Computed values

Formula  Space group  experimental value  Functional  Result
Cs3InO3  P21/c  -  HSE  calculated minimum direct band gap 3.77 eV; calculated band gap with SOC 3.76 eV
SrCr(PO₄)₂  P-1  -  HSE  calculated minimum direct band gap 1.79 eV
Co3MnS4  P-43m  -  r²SCAN  calculated minimum direct band gap 0.38 eV
RbK₂CoH₆  Fm-3m  -  HSE  calculated minimum direct band gap 4.58 eV; calculated band gap with SOC 4.54 eV
RbVOF₃  Pbam  -  HSE  calculated minimum direct band gap 4.40 eV
AgZrCl₅  C2/c  -  HSE  calculated minimum direct band gap 3.73 eV; calculated band gap with SOC 3.69 eV
LiMn₂F₆  C2  -  HSE  calculated minimum direct band gap 2.69 eV
SrCaSi  P4/nmm  -  HSE  calculated minimum direct band gap 0.94 eV; calculated band gap with SOC 0.85 eV
MgSb2F8  C2/m  -  HSE  calculated minimum direct band gap 5.34 eV; calculated band gap with SOC 5.28 eV; calculated lowest direct bandgap including spin-orbit interaction 5.28 eV
MgNb₂Rh₃Bi₃  Cc  -  HSE  calculated minimum direct band gap 1.27 eV; calculated band gap with SOC 1.21 eV; calculated lowest direct bandgap including spin-orbit interaction 1.21 eV
La₄Ga₂O₉ cuspidine  -  -  HSE  calculated minimum direct band gap 5.33 eV; calculated band gap with SOC 5.32 eV
Ba2FeIr3O12  R-3m  -  HSE  calculated minimum direct band gap 0.54 eV
GaSiS₃  P-31m  -  HSE  calculated minimum direct band gap 2.65 eV; calculated band gap with SOC 2.22 eV
LiMoSiO₄  Cmcm  -  HSE  calculated minimum direct band gap 3.37 eV
Rb₂CeI₄Cl₂  C2/m  -  HSE  calculated minimum direct band gap 1.94 eV; calculated band gap with SOC 1.64 eV; calculated lowest direct bandgap including spin-orbit interaction 1.74 eV
BaCdP₄O₁₂  P2₁/c  -  HSE  calculated minimum direct band gap 6.61 eV; calculated band gap with SOC 6.61 eV
C9H10ClNO  P-1  -  HSE  calculated minimum direct band gap 2.85 eV; calculated band gap with SOC 2.79 eV
TlZn₂F₅  Cmcm  -  r²SCAN  calculated minimum direct band gap 4.09 eV; calculated band gap with SOC 3.66 eV
Fr₂GaF₅  P4/mmm  -  HSE  calculated minimum direct band gap 7.37 eV; calculated band gap with SOC 6.87 eV; calculated lowest direct bandgap including spin-orbit interaction 6.87 eV
RbCuInCl₆  C2  -  HSE  calculated minimum direct band gap 3.14 eV
antifluorite K2ReCl6  Fm-3m  -  GW (G₀W₀@r²SCAN)  calculated minimum direct band gap 3.70 eV; QP weight at the VBM 0.77; quasiparticle residue at the bottom of the conduction band 0.78
Pb6WO6(BO3)2  Cmcm  -  HSE  calculated minimum direct band gap 3.23 eV; calculated band gap with SOC 3.09 eV; calculated lowest direct bandgap including spin-orbit interaction 3.09 eV
cristobalite silicon(IV) oxide  P4₁2₁2  SiO2 (P42/mnm): optical gap = 8.75 eV (single crystal, 290 K, optical absorption threshold); SiO2 (phase not stated): band gap = 9.0 eV (indirect)  HSE  calculated minimum direct band gap 7.51 eV; calculated band gap with SOC 7.51 eV
GdWN₃  P2₁/m  -  HSE  calculated minimum direct band gap 2.82 eV; calculated band gap with SOC 2.77 eV